Calculated properties

1. α-Bi2Mo3O12: G0W0 with spin-orbit coupling calculated energy band gap 4.37 eV [experiment: band gap 2.88 eV]
2. Al72AsO72N23 [P3m1]: HSE06 calculated energy band gap 3.98 eV
3. Si2(CN2)N2 [Aea2]: HSE06 calculated energy band gap 5.78 eV
4. Ag2SiSe3 [Cmc2_1]: TASK calculated energy band gap 1.68 eV
5. Ba3Fe2O6 (barium iron oxide) [P2_1/c]: r2SCAN calculated energy band gap 1.77 eV
6. Li2FeBO4 [C222_1]: HSE06 calculated energy band gap 4.27 eV
7. Ga4GeSb2Se [I-4]: HSE06 calculated energy band gap 0.82 eV
8. Pb3GeTe4 [P4/mmm]: HSE06 calculated energy band gap 0.90 eV
9. MgZn3Te4 [I-42m]: DD-RSH-CAM with spin-orbit coupling calculated energy band gap 2.67 eV [experiment: MgZn3Te4 (alloy, F-43m): band gap 2.4 eV (UV-vis-NIR transmittance)]
10. KLu2CuS4 (potassium lutetium copper sulfide) [Cmcm]: r2SCAN calculated energy band gap 1.27 eV
11. BaCu2Se3 [Cmcm]: HSE06 calculated energy band gap 0.45 eV
12. Ir3S8 (iridium sulfide) [R-3]: r²SCAN+rVV10 calculated energy band gap 0.06 eV
13. Y15Ag16RhSe32 (yttrium silver rhodium selenide) [P1]: HSE06 calculated energy band gap 1.60 eV
14. Al2GeSe [I-42d]: HSE06 calculated energy band gap 1.81 eV
15. Ca7ZnZr12O32 (calcium zinc zirconium oxide) [Cm]: HSE06 calculated energy band gap 5.17 eV
16. Rh2O3(II)-type Ga2O3: r²SCANh calculated energy band gap 4.26 eV [experiment: Ga2O3 (C2/m): band gap 4.9 eV (direct)]
17. ordered ZnTe0.8Se0.2 [Imm2]: DD-r²SCANH with spin-orbit coupling calculated energy band gap 2.13 eV
18. Na2GeSe3 [P2_1/c]: DD-r²SCANH with spin-orbit coupling calculated energy band gap 3.28 eV [experiment: band gap 2.6 eV (absorption edge in optical transmission)]
19. Ca4Ta2O9 (calcium tantalum oxide) [P-3c1]: DD-r²SCANH with spin-orbit coupling calculated energy band gap 7.55 eV
20. Sn15TaTe16 [R3m]: r²SCANh calculated energy band gap 0.26 eV
21. Cd3Zn2TeSe4 [Imm2]: HSE06 calculated energy band gap 1.25 eV
22. AsS2 [C2/m]: rev-vdW-DF2 calculated energy band gap 0.94 eV
23. Te17Se12 [P1]: HSE06 calculated energy band gap 0.99 eV
24. Ni32B (nickel boride) [P-43m], treated as non-magnetic: r2SCAN calculated energy band gap 0.00 eV